{"formula": "CsBaI3", "sg": "P4/nmm", "xc": "r2SCAN+rVV10, harmonic", "r2SCAN frequency of the lowest optical mode at Γ (negative values denote imaginary frequencies) [cm^-1]": 25, "highest optical phonon frequency at the Gamma point calculated with r2SCAN without LO/TO splitting [cm^-1]": 103, "lowest cell-doubling phonon frequency (r2SCAN, negative if imaginary) [cm^-1]": 12, "max. imag. phonon freq. (r2SCAN, listed as negative, 0 if none) [cm^-1]": 0, "maximum phonon wavenumber at the r2SCAN level [cm^-1]": 112, "mean vibrational frequency from the r²SCAN functional [cm^-1]": 63}
{"formula": "C1 N4 Ti2", "sg": "P-3m1, No. 164", "xc": "r2SCAN+rVV10", "calculated density [g cm⁻³]": 3.73, "atomisation energy per atom [eV/atom]": 6.32}
{"formula": "Bi1 Te1 Th1", "sg": "P4/nmm, No. 129", "xc": "DFT-r2SCAN", "ρ_el-ph (T = 300 K, lowest-resistivity direction) [μΩ·cm]": 15.91, "ratio of the resistivity along the least conductive direction to that along the most conductive": 16.57, "Ziman resistivity ρ_e-ph at T = 77 K (r²SCAN) [μΩ·cm]": 5.01, "r2SCAN relative temperature coefficient of the electron-phonon resistivity, d(ln ρ)/dT, at room temperature [% per K]": 0.34, "electron transport lifetime τ_tr at room temperature (Drude model, r2SCAN) [fs]": 11.8, "unscreened plasma frequency ω_p from the r²SCAN functional [eV]": 4.24}
{"formula": "Ca1 H6 Ir1 Na1", "sg": "F-43m, No. 216", "xc": "DFT-r2SCAN", "calculated density [g cm⁻³]": 4.70, "energy above the convex hull of competing phases [meV atom⁻¹]": -59, "atomisation energy per atom [eV/atom]": 3.35}
{"formula": "S3 Y2", "sg": "C2/m, No. 12", "xc": "PBEsol, quasi-harmonic to first order", "PBEsol coefficient of linear thermal expansion (CLTE) at room temperature, averaged over the three axes [ppm/K]": 9.9, "mean linear CTE (300–1000 K, PBEsol) [ppm/K]": 10.4, "GGA-PBEsol mean Grüneisen coefficient at room temperature": 0.97}
{"formula": "La1 Si3 Tc1", "sg": "I4mm, No. 107", "xc": "PBEsol, quasi-harmonic to first order", "PBEsol coefficient of linear thermal expansion (CLTE) at room temperature, averaged over the three axes [ppm/K]": 8.5, "mean linear CTE (300–1000 K, PBEsol) [ppm/K]": 9.2, "GGA-PBEsol mean Grüneisen coefficient at room temperature": 1.37, "(∂P/∂T)_V at room temperature from PBEsol [MPa/K]": 2.85}
{"formula": "Hf1 Nb4 Ta1", "sg": "P2/m, No. 10", "xc": "linear response in PBEsol", "electron-phonon coupling constant": 1.17}
{"formula": "As2 Cu1 Pd1 Sr1", "sg": "I-4m2, No. 119", "xc": "DFT-r2SCAN", "formation energy [eV/atom]": -0.7}
{"formula": "K2 O1", "sg": "P4_2/mnm, No. 136", "xc": "DFT-HSE06", "computed VBM–CBM gap [eV]": 1.9}
{"formula": "GeAsSe", "sg": "C2/m", "xc": "r2SCAN+D4", "volume [A^3/atom]": 27, "measured": "GeAsSe (Pnna): volume 24.94 Å³/atom (diffraction)"}
{"formula": "Ba1 N1 Nb1 O2", "sg": "Ima2, No. 46", "xc": "DFT-r2SCAN", "m_e* [m_0]": 0.24}
{"formula": "BaZnAl2Si", "sg": "I4mm", "xc": "DFT-r2SCAN", "ρ_ph(300 K) along the best-conducting direction (r2SCAN) [μΩ·cm]": 27.52, "ratio of the largest to the smallest principal resistivity calculated with r2SCAN": 3.65, "Ziman resistivity ρ_e-ph at T = 77 K (r²SCAN) [μΩ·cm]": 5.05, "r2SCAN relative temperature coefficient of the electron-phonon resistivity, d(ln ρ)/dT, at room temperature [% per K]": 0.374, "electron transport lifetime τ_tr at room temperature (Drude model, r2SCAN) [fs]": 10.7, "unscreened plasma frequency ω_p from the r²SCAN functional [eV]": 3.55}